DFT results

formula; space group; system; theory; result; observed
orthorhombic silver(I) chromate; -; -; GGA-PBEsol; energy of formation -1.07 eV per atom; formation enthalpy = -731.74 kJ/mol (298 K)
silicon pyrophosphate; Pa-3, cubic; -; HSE06+D3; highest phonon at Γ with LO-TO splitting 1392 cm⁻¹; -
EuF3; Pnma; -; vdW-DF2; net moment 1.50 μB per atom; -
chalcopyrite zinc silicon arsenide; -; structure from r2SCAN relaxation; G0W0 from r²SCAN; calculated band gap 1.93 eV; band gap = 1.7 eV